DFT results

Q: What does r2SCAN give for Co3NiSi4 in R3, no. 146?
A: The lattice constant a is 6.212 Å, the lattice constant c is 7.640 Å, the density is 6.787 g/cm³, the mean distance to the nearest neighbour is 2.303 Å and the mean distance from Ni to its 13 nearest neighbours is 2.518 Å.

Q: What does r2SCAN give for a Nb_{Ta} center (site 3 of 3) in Hf2ZrTa3N6 in P3m1, no. 156 (doped with 16.7% niobium)?
A: The lattice constant a is 3.043 Å, the lattice constant c is 16.65 Å, the mean distance from the doped site to its 6 nearest neighbours is 2.228 Å and the change in volume per atom is 0.091 %.

Q: What does PBEsol give for ordered In0.5Ga0.5N in P3m1, no. 156?
A: The lattice constant a is 3.354 Å, the lattice constant c is 5.501 Å, the density is 6.586 g/cm³, the mean distance to the nearest neighbour is 1.993 Å and the shortest distance between two atoms is 1.923 Å.

Task: estimate the PBEsol result for a sheet of La2N2IBr.
Answer: lattice constant a 3.886 Å, lattice constant b 7.547 Å, mean distance to the nearest neighbour 2.290 Å, height between the outermost atoms 6.801 Å and mean distance from N to its nearest neighbour 1.384 Å

Q: What does PBE give for ReO3-type WO3?
A: The lattice constant a is 3.834 Å.
Experimentally, WO3 (Pm-3m) has a = 3.772 Å (powder).

Task: estimate the LDA result for a Sn_{Mg} center in Mg2ZnO3 in P-3m1, no. 164 (+1.2% equibiaxial strain in (0001) ∥ cubic {111}, replacing 1 in every 8).
Answer: lattice constant a 2.998 Å, lattice constant c 7.440 Å, mean distance from the doped site to its 6 nearest neighbours 2.285 Å and change in volume per atom 3.702 %

Q: What does PBE give for an O_{N} center in MoN in P3m1, no. 156 (1-in-18 replacement)?
A: The lattice constant a is 2.874 Å, the lattice constant c is 2.880 Å, the mean distance from the doped site to its 6 nearest neighbours is 2.288 Å and the change in volume per atom is 1.055 %.

Task: estimate the r2SCAN result for ZnWO4 in P2/c, no. 13.
Answer: lattice constant a 4.674 Å, lattice constant b 5.725 Å and lattice constant c 4.913 Å
In the lab, it shows a = 4.684, b = 5.71, c = 4.922 Å (monoclinic wolframite, powder, diffraction, on the paper's own axes).

Q: What does LDA give for an In_{Ge} center in HfGeO4 in Cmmm, no. 65 (1-in-4 replacement)?
A: The lattice constant a is 6.565 Å, the lattice constant b is 6.608 Å, the lattice constant c is 3.079 Å, the mean distance from the doped site to its 6 nearest neighbours is 2.140 Å and the change in volume per atom is 4.096 %.

Q: What does PBE give for Ni7Sn4 in P-6m2, no. 187?
A: The lattice constant a is 4.260 Å and the lattice constant c is 10.42 Å.

Q: What does PBEsol give for HfO2 in P4_2/nmc, no. 137?
A: The lattice constant a is 3.565 Å, the lattice constant c is 5.144 Å, the density is 10.69 g/cm³, the mean distance to the nearest neighbour is 2.067 Å and the mean distance from Hf to its 4 nearest neighbours is 2.067 Å.
In the lab, HfO2 (tetragonal, P42/nmc) shows a density of 10 g/cm³.

Q: What does PBEsol give for a Cd_{Bi} center (site 2 of 2) in a sheet of GeBi2Te4 (1-in-8 replacement)?
A: The lattice constant a is 4.233 Å, the height between the outermost atoms is 11.13 Å, the mean distance from the doped site to its 6 nearest neighbours is 3.041 Å and the change in area per atom is -1.063 %.

Task: estimate the PBE result for hexagonal TaSi2.
Answer: lattice constant a 4.807 Å, lattice constant c 6.595 Å, density 8.949 g/cm³, mean distance to the nearest neighbour 2.583 Å and shortest distance between two atoms 2.566 Å
Experimentally, it has a = 4.781 Å (hexagonal) and a density of 9.14 g/cm³ (given as specific gravity).

Q: What does PBE give for a B_{C} center in HfNbC2 in R-3m, no. 166 (1-in-14 replacement)?
A: The lattice constant a is 3.227 Å, the lattice constant c is 15.87 Å, the mean distance from the doped site to its 6 nearest neighbours is 2.310 Å and the change in volume per atom is 0.674 %.

Q: What does r2SCAN give for a Ni_{Ga} center in AlInGaPSb2 in P2_1, no. 4 (1-in-4 replacement)?
A: The lattice constant a is 6.016 Å, the lattice constant b is 6.004 Å, the lattice constant c is 9.565 Å, the mean distance from the doped site to its 4 nearest neighbours is 2.477 Å and the change in volume per atom is -1.635 %.

Q: What does r2SCAN give for W substituting for V in TiVSi4 in P21/m (1 in 4)?
A: The lattice constant a is 6.846 Å, the lattice constant b is 3.562 Å, the lattice constant c is 6.939 Å, the mean distance from the doped site to its 10 nearest neighbours is 2.657 Å and the change in volume per atom is 1.019 %.

Q: What does LDA give for an In_{Ga} center (site 3 of 3) in Y2CoGa8 in P4/mmm, no. 123 (doped with 6.25% indium)?
A: The lattice constant a is 4.161 Å, the lattice constant c is 10.85 Å, the mean distance from the doped site to its 12 nearest neighbours is 2.979 Å and the change in volume per atom is 1.721 %.

Q: What does PBEsol give for CdZn2O3 in P3m1, no. 156?
A: The lattice constant a is 3.315 Å and the lattice constant c is 16.50 Å.

Q: What does PBEsol give for an Au_{Co} center in CoNiB2 in Amm2, no. 38 (doped with 16.7% gold)?
A: The lattice constant a is 2.991 Å, the lattice constant b is 2.967 Å, the lattice constant c is 7.306 Å, the mean distance from the doped site to its 7 nearest neighbours is 2.300 Å and the change in volume per atom is 4.718 %.

Q: What does LDA give for OsRu3B8 in Amm2, no. 38?
A: The lattice constant a is 4.609 Å, the lattice constant b is 5.668 Å and the lattice constant c is 8.021 Å.

Q: What does r2SCAN give for tetragonal BaO2?
A: The lattice constant a is 3.809 Å and the lattice constant c is 6.858 Å.
Experimentally, it has a = 3.806, c = 6.841 Å (C11).

Task: estimate the PBE result for GeSi3O8 in Cmmm.
Answer: lattice constant a 6.049 Å, lattice constant b 6.101 Å and lattice constant c 5.494 Å

Task: estimate the PBE result for CoAu in P4/mmm.
Answer: lattice constant a 2.759 Å, lattice constant c 3.837 Å, density 14.55 g/cm³, mean distance to the nearest neighbour 2.736 Å and shortest distance between two atoms 2.736 Å

Task: estimate the PBE result for an As_{Se} center in pyrite-type PdSe2 (1-in-16 replacement).
Answer: lattice constant a 6.259 Å, mean distance from the doped site to its 4 nearest neighbours 2.543 Å and change in volume per atom -0.513 %